crystal	space group	system	method	remark	result	measured
TiAsSe	Immm, No. 71	-	r2SCAN+rVV10	-	bulk modulus 107 GPa	-
Al4Os2Ru3Ti	P4/mmm, No. 123	-	r²SCAN	-	magnetic moment per atom 0.0 μB/atom	-
Ti5Sc2B6N4	R-3m, No. 166	-	PBE	-	bulk modulus 245 GPa	-
PbSnB2O6	R-3, No. 148	-	r²SCAN	-	V/N 12 A^3/atom	-
FeKO3	Fd-3m, No. 227	-	PBE	-	magnetic moment per atom 0.6 μB/atom	-
RbTaF5	C2/c	-	r2SCAN+rVV10	-	maximum local magnetic moment 0.33 Bohr magnetons; magnetic polarization J 0.00 T; ferromagnetic stabilization energy relative to the lowest competing magnetic order -19 meV per magnetic atom	-
K2ZnI4	Cmcm	-	HSE06	-	theoretical E_g (direct) 4.09 eV	-
AlReTcO6	P42nm	-	r²SCAN	-	theoretical E_g (direct) 0.43 eV	-
CuSr2F6	I4/mmm, No. 139	-	r²SCAN	-	magnetic moment per atom 0.0 μB/atom	-
Mn2Li3O5	P-1, No. 2	-	r2SCAN+U	-	formation energy per atom -2.2 eV per atom	-
V2HfS4	P2/m, No. 10	-	r²SCAN	-	magnetic moment per atom 0.0 μB/atom	-
CrLiS2	I4_1/amd, No. 141	-	PBE	-	ρ_calc 3.23 g cm⁻³; decomposition energy (negative if stable) 132 meV atom⁻¹; E_coh 3.85 eV per atom	CrLiS2 (ordered NiAs type, P-3m1): density = 3.26 g/cm³ (X-ray density, X-ray diffraction)
NiFe12N4	Im-3, No. 204	-	r²SCAN	-	magnetic moment per atom 0.7 μB/atom	-
CoLuF6	P-1, No. 2	-	r2SCAN+U	-	ρ_calc 5.02 g cm⁻³; decomposition energy (negative if stable) 46 meV atom⁻¹	-
Rb3Mn2F9	Cm	-	r2SCAN+U+rVV10	the magnetic order is undecided	magnetic moment per atom 0.6 μB/atom	-
Be2Cu4La	I4/mmm, No. 139	-	r²SCAN	-	V/N 14 A^3/atom	-
IrMn3H	Pmm2, No. 25	-	r²SCAN	-	V/N 12 A^3/atom	-
CrO2F2	Fmm2	-	r2SCAN+rVV10	-	formation energy per atom -2.0 eV per atom	-
FeRe3O12	I213	-	r2SCAN+U	-	formation energy per atom -1.8 eV per atom	-
MgGeF6	Fm-3m	-	HSE06	-	theoretical E_g (direct) 8.37 eV	-
LiV2O3(OH)	P21/m	-	r2SCAN+U+rVV10	-	maximum local magnetic moment 1.48 Bohr magnetons; magnetic polarization J 0.00 T; ferromagnetic stabilization energy relative to the lowest competing magnetic order -2 meV per magnetic atom	-
AlAgSiS4	I-4, No. 82	-	r²SCAN	-	formation energy per atom -0.8 eV per atom	-
TiO2	Pmmn, No. 59	non-spin-polarized	r²SCAN	-	V/N 12 A^3/atom	TiO2 (P42/mnm): volume = 10.41 Å³/atom (diffraction)
NiCs4O2Cl3	P2_1/m, No. 11	-	r2SCAN+U	-	formation energy per atom -1.8 eV per atom	-
Ni3Zr2Si4	Cmce, No. 64	-	PBE	-	ρ_calc 6.30 g cm⁻³; decomposition energy (negative if stable) -3 meV atom⁻¹; E_coh 5.79 eV per atom; density of states at the Fermi energy 0.40 per eV per atom	-
BiRb2Cs	F-43m, No. 216	-	r2SCAN+rVV10	-	formation energy per atom -0.5 eV per atom	-
Bi4Cd4La	P-3m1, No. 164	-	r²SCAN	-	ρ_calc 7.64 g cm⁻³; decomposition energy (negative if stable) 64 meV atom⁻¹; E_coh 2.17 eV per atom; density of states at the Fermi energy 0.30 per eV per atom	-
Al4NiY2Si2	I4/mmm, No. 139	-	r²SCAN	-	G 71 GPa; modulus of elasticity in tension 172 GPa	-
Nb6SbTe	Pm-3	-	r²SCAN	-	bulk modulus 181 GPa	-
TlAg2C3N3	Cm, No. 8	-	r²SCAN	-	magnetic moment per atom 0.0 μB/atom	-
AuKS2	P4/mbm, No. 127	-	r²SCAN	-	r2SCAN electronic dielectric constant 5.90	-
AlRbO2	Fd-3m, No. 227	-	HSE06	-	V/N 16 A^3/atom	volume = 15.47 Å³/atom (diffraction)